{"formula": "kotulskite (PdTe)", "sg": "P63/mmc", "case": "compare: mixture", "xc": "BEEF-vdW against the same mixture", "formation energy from competing phases (BEEF-vdW) [meV/atom]": 9}
{"formula": "tetragonal ordered CoTe0.5Se0.5", "sg": "P4mm, #99", "xc": "r2SCAN+rVV10", "E_form [eV per atom]": -0.10}
{"formula": "B1 CsF", "xc": "r²SCAN", "E_form [eV per atom]": -2.86, "expt.": "formation enthalpy = -553.4 kJ/mol (298.15 K, evaluated thermochemical data)"}
{"formula": "tetragonal ScPtSi", "sg": "I4_1md, #109", "xc": "r²SCAN", "density [g/cm^3]": 8.22, "energy of cohesion [eV per atom]": 5.90, "total DOS at the Fermi energy [per eV per atom]": 0.557}
{"formula": "rhombohedral TlLuTe2", "sg": "R-3m, #166", "xc": "r2SCAN+rVV10", "volume [Å³/atom]": 33.2}
{"formula": "orthorhombic CaCo3O5", "sg": "Cmcm, #63", "xc": "r2SCAN+U", "max. atomic moment [Bohr magnetons]": 2.90, "magnetic polarization J [T]": 0.00, "energy of the lowest non-ferromagnetic order relative to the ferromagnetic state [meV per magnetic atom]": -110}
{"formula": "RbNa2P", "sg": "Fm-3m", "xc": "r²SCAN", "density [g/cm^3]": 2.73, "energy relative to the most stable decomposition products [meV/atom]": 48, "energy of cohesion [eV per atom]": 1.93}
{"formula": "triclinic (AsCl3)(BrCl)", "sg": "P1, #1", "xc": "r2SCAN+D4", "volume [Å³/atom]": 31.9}